Sc3GaAl4N8 [R-3m] / DFT-PBE / a: 6.049 angstrom / lattice constant c: 14.83 angstrom / density: 4.501 g/cm^3 / average nearest-neighbor distance: 2.103 angstrom
tetradymite-type Sb2SeTe2, +1% equibiaxial strain in (0001) / SevenNet-l3i5+D3(BJ) (machine-learned potential) / average volume per atom: 29.8 Å3/atom; vs lab value: unstrained Sb2SeTe2 (R-3m): volume = 30.32 Å³/atom (302 K, diffraction)
Zn5CdS5Se [P3m1] / Stillinger-Weber (force field) / average volume per atom: 21.1 Å3/atom
BiNaS2 [I41/amd] / DFT-PBEsol / harmonic mean of the directional hole effective masses: 0.130 m_e
Ti2BiNaO6 [R3] / r²SCAN+rVV10 / conduction-band effective mass: 1.51 m_e
Na6Se2O8FCl [Fm-3m] / DFT-PBEsol (remark: without LO-TO splitting) / top zone-centre optical mode: 870 1/cm
Zr2SrBaO6 [Pmm2] / MACE-MPA-0 (machine-learned potential) / lowest zone-centre optic mode frequency (negative when imaginary): -90.83 1/cm
Pb2CoMnY2 [P-4m2] / DFT (r2SCAN) / net magnetization: 0.92 μ_B/atom
ordered Sn0.25Ge0.75S [Pm] / HSE03 / computed band gap Eg: 1.33 eV; vs lab value: Sn0.25Ge0.75S (Pnma): band gap = 1.4 eV (nanostructure, diffuse reflectance)
VTiBa2S6 [P-3m1], -2% equibiaxial strain in (0001) / DFT-PBEsol (remark: doubtful) / electronic DOS in a window of about ±0.2 eV centered on the Fermi energy: 0.357 states/eV per atom / degree of spin polarisation around EF: 52.22 %
Sn2NiCu5 [Amm2], -1% equibiaxial strain in (010) / DFT-PBEsol (remark: doubtful) / strain energy per atom: 1.231 meV atom⁻¹
Tl4Pt [Im-3m], at a pressure of 2 GPa / DFT (LDA) / electronic DOS in a window of about ±0.2 eV centered on the Fermi energy: 0.524 states/eV per atom
Li6CdIn5 [P3m1], -2.4% biaxial strain in the (0001) plane / DFT-PBEsol (remark: doubtful) / electronic DOS in a window of about ±0.4 eV centered on the Fermi energy: 0.135 states/eV per atom
ordered Ge0.75Si0.25 [P63mc], -2.4% biaxial strain in (0001), no Poisson relaxation / GFN1-xTB (tight binding) / strain energy per atom: 16.40 meV atom⁻¹ / mean in-plane normal stress in the tension-positive convention: -4.913 GPa
Ge4NH4I, nanosheet / revPBE (remark: doubtful) / electron affinity χ: 3.15 eV
Sc2NF2Br [P-6m2] / PET-MAD-S 1.6 (machine-learned potential) / formation energy: -2.85 eV atom⁻¹
BaPbHf2O6 [P4/mmm] / DFT (r2SCAN) / computed band gap Eg: 4.01 eV
AlSb, nanosheet / LDA (VWN) / electronic DOS in a window of about ±0.2 eV centered on the Fermi energy: 0.504 states/eV per atom
Nb4NaO5F [P4/mmm] / SCAN / electronic DOS in a window of about ±0.4 eV centered on the Fermi energy: 0.196 states/eV per atom
Cu3Au-type Pt3V, -1.5% equibiaxial strain in (111) / DFT-PBE / net magnetization: 0.31 μ_B/atom; vs lab value: unstrained Pt3V (Pm-3m): saturation moment per atom = 0.025 μB (4.2 K, high-field magnetization to 150 kOe)
In8P5As3 [Pm] / SevenNet-l3i5 (machine-learned potential) / lowest zone-centre optic mode frequency (negative when imaginary): 43.41 1/cm
InSc2N3 [Immm], uniaxial strain ε = -1.2% along [100] / SevenNet-l3i5 (machine-learned potential) / strain energy per atom: 1.606 meV atom⁻¹ / longitudinal stress in uniaxial tension (+) or compression (−): -3.565 GPa
Ti2MnIr [P4/mmm] / DFT-PBEsol / average volume per atom: 13.5 Å3/atom
NiRb2Te2 [Immm] / r²SCAN+rVV10 / average volume per atom: 33.1 Å3/atom